Calculated properties

Task: estimate the HSE06 result for tetragonal WTiCN [I4_1md, #109].
Answer: V/N 9.9 A^3/atom

Task: estimate the r2SCAN+SOC result for rhombohedral GaGeAs [R-3m, #166].
Answer: V/N 23.0 A^3/atom

Task: estimate the PET-MAD-S 1.6 (machine-learned potential) result for trigonal Cs3F2Cl [P-3m1, #164].
Answer: V/N 31.5 A^3/atom

Task: estimate the PET-OMat-S (machine-learned potential) result for hexagonal PdTiGe [P-62m, #189].
Answer: formation energy from the elements -0.67 eV atom⁻¹

Task: estimate the PBEsol result for tetragonal HgAuCuSiSe4 [I-4, #82].
Answer: formation energy from the elements -0.20 eV atom⁻¹

Task: estimate the r2SCAN result for KAlSbH [R3m] (+1% biaxial strain in the (0001) plane).
Answer: V/N 26.6 A^3/atom

Q: What does PET-OMat-S (machine-learned potential) give for Zn2Mg2SeTe3 [R3m]?
A: The Hill shear modulus is 16.89 GPa, the E_VRH is 44.42 GPa, the elastic stiffness constant C11 is 67.94 GPa, the elastic stiffness constant C12 is 28.78 GPa, the elastic stiffness constant C13 is 23.18 GPa and the elastic stiffness constant C33 is 74.41 GPa.

Q: What does HSE06 give for tetragonal AgLi2SO4F [P-42m, #111] (remark: doubtful: the cell and its end members may not have kept one structure)?
A: The formation energy referenced to the P-43m phases of Ag3SO4F and Li3SO4F is 53.20 meV per atom.

Task: estimate the PBEsol result for cubic Ag5Mg [F-43m, #216] (remark: without LO-TO splitting).
Answer: highest Γ-point phonon frequency 280 cm^-1

Q: What does r2SCAN give for HgZnSn2Sb4 [I-4]?
A: The lattice constant a is 6.428 angstrom, the lattice constant c is 12.86 angstrom, the crystal density is 6.191 g cm⁻³, the mean distance to the closest neighbouring atom is 2.722 angstrom, the smallest first-neighbour distance of mercury is 2.802 angstrom and the longest Hg bond length in the first coordination shell is 2.802 angstrom.

Q: What does LDA give for rhombohedral Si2S3 [R-3m, #166]?
A: The V/N is 16.8 A^3/atom.

Q: What does LDA give for MoSiC2 [R3m]?
A: The density of states within about 0.2 eV of the Fermi energy is 0.399 states/eV per atom and the ⟨vF⟩ is 3.196 10⁵ m/s.

Q: What does PET-OMat-S (machine-learned potential) give for trigonal MoSrF6 [P312, #149] (under biaxial strain of +0.8% in the (11-20) plane)?
A: The V/N is 17.9 A^3/atom.

Q: What does HSE06+D3(BJ) give for rhombohedral GaInS2 [R3m, #160] (uniaxial [0001] strain of +1%, laterally clamped)?
A: The theoretical min. direct gap is 2.036 eV, the strain energy per atom is 0.319 meV per atom and the uniaxial stress σ (positive in tension) is 0.429 GPa.

Q: What does PBEsol give for monoclinic In2AlSe2S2 [C2/m, #12]?
A: The density of states within about 0.2 eV of the Fermi energy is 0.215 states/eV per atom.

Task: estimate the MACE-MPA-0 (machine-learned potential) result for tetragonal SnLa4Se3 [I4/mmm, #139] (uniaxial [100] strain of +1.6%).
Answer: V/N 30.6 A^3/atom

Task: estimate the MACE-MPA-0 (machine-learned potential) result for BaSrNi4 [Immm].
Answer: formation energy from the elements 0.06 eV atom⁻¹

Task: estimate the r2SCAN+D4 result for CsCl-type KH [Pm-3m] (+2.4% biaxial strain in the (001) plane, other dimensions held) (remark: without LO-TO splitting).
Answer: highest Γ-point phonon frequency 414 cm^-1

Q: What does HSE06 give for monoclinic Ag3CuNa2Cl6 [C2, #5] (under biaxial strain of -2.4% in the (100) plane)?
A: The theoretical bandgap is 2.72 eV.

Q: What does HSE06 give for orthorhombic LiO3 (lithium ozonide) [Imm2, #44]?
A: The V/N is 9.5 A^3/atom.
When it is measured, the volume is 9.78 Å³/atom (diffraction).

Q: What does vdW-DF2 give for monoclinic CdZnMg4Se6 [C2/m, #12]?
A: The V/N is 23.7 A^3/atom.

Q: What does r2SCAN give for orthorhombic W3Mo5 [Cmmm, #65]?
A: The density of states within about 0.2 eV of the Fermi energy is 0.450 states/eV per atom.

Q: What does vdW-DF-cx give for orthorhombic Pt2Mo [Immm, #71] (under biaxial strain of +1.6% in the (100) plane)?
A: The min. optical phonon freq. at Γ (imag. as negative) is 102.4 cm^-1.

Q: What does EAM (force field) give for orthorhombic AlMo5 [Cmmm, #65]?
A: The min. optical phonon freq. at Γ (imag. as negative) is 125.6 cm^-1.